Sn₂Si₃C₂Ge₃ in P1, #1, In_{Sn} (site 1 of 2), 1 in 6; r2SCAN; lattice parameter a 3.666 angstrom; unit-cell parameter b 5.416 angstrom; c-axis lattice parameter 9.936 angstrom; doped-site bond distance d_avg, averaged over the 2 nearest neighbours 2.268 angstrom; relative change in volume per atom -0.331 %
tungsten digermanide(001) surface in I4/mmm, #139, 12.3 Å film; PBEsol; E_surf 1.83 J/m^2
magnesium monoxide(110) surface, 8.9 Å film; LDA; E_surf 2.71 J/m^2 [measured: MgO (Fm-3m): surface energy 1.2 J/m² (experimental)]
CdTl₄As₄Se in R3m, #160; MACE-MPA-0+D3(BJ) (machine-learned potential); enthalpy of formation 0.04 eV per atom
ZrPtS₂Se₂ in Pm, #6, nanosheet, 2 layers; LDA (remark: doubtful); valence band maximum below the vacuum level 5.45 eV
Sc₂VN₃ in P3̄m1, #164; PBE; enthalpy of formation -1.59 eV per atom
Sn₂GeSi₅ in R3m, #160, Ga_{Si} (next to 4 Sn), 5% Ga; PBEsol; lattice parameter a 4.043 angstrom; c-axis lattice parameter 40.20 angstrom; doped-site bond distance d_avg, averaged over the 4 nearest neighbours 2.556 angstrom; relative change in volume per atom 0.081 %
3R-MoSSe, nanosheet, 1 layer; HSEsol (remark: doubtful); CBM depth below vacuum 4.23 eV
B2 nickel monoaluminide(110) surface, 4.0 Å film; PBEsol; DOS within ~0.2 eV of E_F 0.755 states/eV per atom
Hf2MnAs2 in Cm; PBEsol; volume per atom 17.1 Å³ per atom
L10 NiPt in P4/mmm; WC; magnetic moment 0.53 μB per atom [measured: Ni0.5Pt0.5 (alloy, Fm-3m): saturation moment per atom 0.22 μB (average moment per atom)]
PtNiSi₂ in Pmn2₁, #31; PBE; lattice parameter a 3.516 angstrom; unit-cell parameter b 5.405 angstrom; c-axis lattice parameter 5.844 angstrom; calculated density 9.268 g cm⁻³; mean NN distance 2.367 angstrom; min. internuclear distance 2.362 angstrom
RuPt in P-6m2, (11-20) surface, 6.8 Å film; r2SCAN; mean NN distance 2.584 angstrom; height difference between the highest and lowest nuclei in the film 5.385 angstrom; min. internuclear distance 2.510 angstrom
Ge2N2O in Cmc21, (010) surface, 8.8 Å film; PBE; E_surf 1.44 J/m^2
PtSeTe in P3m1, #156, neutral Te_{Pt}, 27-atom cell; PBE; DOS within ~0.4 eV of E_F 0.383 states/eV per atom
zircon-type LuVO4 in I41/amd; PBE; enthalpy of formation -2.99 eV per atom
Pt₃NiSi₄ in Pm, #6, Sb_{Si} (next to 2 Ni, 4 Pt and 2 Si), 25% Sb; PBEsol; DOS within ~0.4 eV of E_F 0.322 states/eV per atom
HfZrSiGeO₈ in I4̄, #82; r²SCAN+rVV10 (remark: doubtful: it includes the strain energy of another functional's geometry); enthalpy of formation -3.16 eV per atom
PdNi₂(001) surface in C2/c, #15, 6.3 Å film; PBEsol; mean NN distance 2.486 angstrom; height difference between the highest and lowest nuclei in the film 4.329 angstrom; min. internuclear distance 2.467 angstrom
LiAuCuIn in F4̄3m, #216, neutral In_{Au}, 32-atom cell, from the pure elements; SevenNet-l3i5 (machine-learned potential); formation energy E_f 0.59 eV
SnGe in P3m1, Bi substituting for Ge (next to 4 Ge), 1 in 12; PBEsol; DOS within ~0.4 eV of E_F 0.197 states/eV per atom
SnSi₄C₅ in Cm, #8, N_{C} (site 3 of 5), 1 in 15; PBEsol; computed width of the largest electronic gap close to E_F 1.151 eV; computed energy of the lowest unoccupied state relative to the highest occupied state 0.000 eV
2H-tungsten(IV) sulfide in P6₃/mmc, #194; rev-vdW-DF2; computed E_gap 0.97 eV [measured: band gap 1.4 eV (indirect, bulk)]
Ga₂Al₂GeO₈ in C2/m, #12, Pb_{Ga}, 1 in 4; LDA (remark: doubtful); net μ_spin per cell 0.047 μ_B; largest on-site spin moment 0.011 μ_B